First-principles data

* BaF2 in P4/nmm, -0.5% uniaxial strain along [110]: PBEsol computed band gap 6.37 eV [experimental value: unstrained BaF2 (cubic fluorite, Fm-3m): band gap 11.0 eV]
* CsLiZrF6 in P312, -3% equibiaxial strain in (0001): SG4 computed band gap 7.12 eV
* C4H12Si in Pnma, under 8 GPa pressure: DD-PBE0 computed band gap 9.45 eV
* FeCo3Ge in Cmcm: PBEsol+DMFT computed band gap 0.00 eV
* LiMoPO in Pmma: HSE06 computed band gap 0.00 eV
* C2H6Cl5TaTe in Cmc21, +1.8% shear deformation between [010] and [001]: revPBE0 computed band gap 3.57 eV
* Hf2Nb3MoN6 in Amm2, -2% equibiaxial strain in (001): HSE06 computed band gap 0.00 eV
* Ru2NiAl3 in P4/mmm, under uniaxial strain of +1.6% in the [001] direction: AM05 computed band gap 0.00 eV
* LiLuRhSb in F-43m: r2SCAN+rVV10 computed band gap 0.81 eV
* Li2O in Pnma, at 8 GPa: r²SCAN computed band gap 7.61 eV [experimental value: Li2O (Fm-3m) at ambient pressure: optical gap 6.6 eV (optical absorption)]
* Hf2ZrSiSe8 in P-42m: HSE12s computed band gap 0.99 eV
* C6H4S4 in P21/c, under 3 GPa pressure: rVV10 computed band gap 0.96 eV
* Sr2MgHg3 in Cm: HSE06 computed band gap 0.00 eV
* LuBi3Mo4N12 in C2: B3PW91 computed band gap 2.17 eV
* CoPb in C2/m, at the lattice parameters of CoSn: HSE06 computed band gap 0.00 eV
* Cd3ZnSe2Te2 in R3m: HSE06 computed band gap 1.17 eV
* La3Ru2Al3 in C2/m: HSE03 computed band gap 0.00 eV
* Xe in Im-3m, under 3 GPa pressure: rMGGAC computed band gap 7.81 eV [experimental value: Xe (solid) at ambient pressure: band gap 9.28 eV (Wannier exciton series limit, exciton absorption spectra)]
* In2O3 in C2/m, +3% biaxial strain in (001), no Poisson relaxation: HSE06 computed band gap 1.86 eV [experimental value: unstrained In2O3 (cubic, Ia-3): band gap 2.6 eV (indirect, forbidden)]
* Pb2Ca2SbBiSe in I4mm: HSE06 computed band gap 0.79 eV
* RbKMg2BiSb in Aem2: PBEsol computed band gap 0.77 eV
* Ru3CoAl4 in I4/mmm, +1.5% equibiaxial strain in (110): HSEsol computed band gap 0.00 eV
* CaZn2As2 in P4/nmm, on the lattice of CaCu2As2: HSE06 computed band gap 0.00 eV
* GaAl2PAs2 in Imm2, -1% equibiaxial strain in (100): PBEsol+SOC computed band gap 1.20 eV
* RuPt2Ni2Ga5 in P4mm, at the lattice parameters of RuPt2Ni2Al5: r²SCAN computed band gap 0.00 eV
* Ti3VS3Se5 in P3m1, +3% uniaxial strain along [1-100], other dimensions held: BEEF-vdW computed band gap 0.00 eV
* NS in P21/c: evGW0@r2SCAN computed band gap 4.64 eV
* YSc2Pb4 in Immm: HSE06 computed band gap 0.00 eV
* Ba2La2O5 in P21/c: vdW-DF-cx computed band gap 3.85 eV
* C4H8N10O8 in P-1, -1.6% equibiaxial strain in (010): r2SCAN+D3(BJ) computed band gap 2.82 eV
* VCo4Si5 in P3m1: HSE06 computed band gap 0.00 eV
* AgScSe2 in P42/m: r2SCAN0 computed band gap 4.11 eV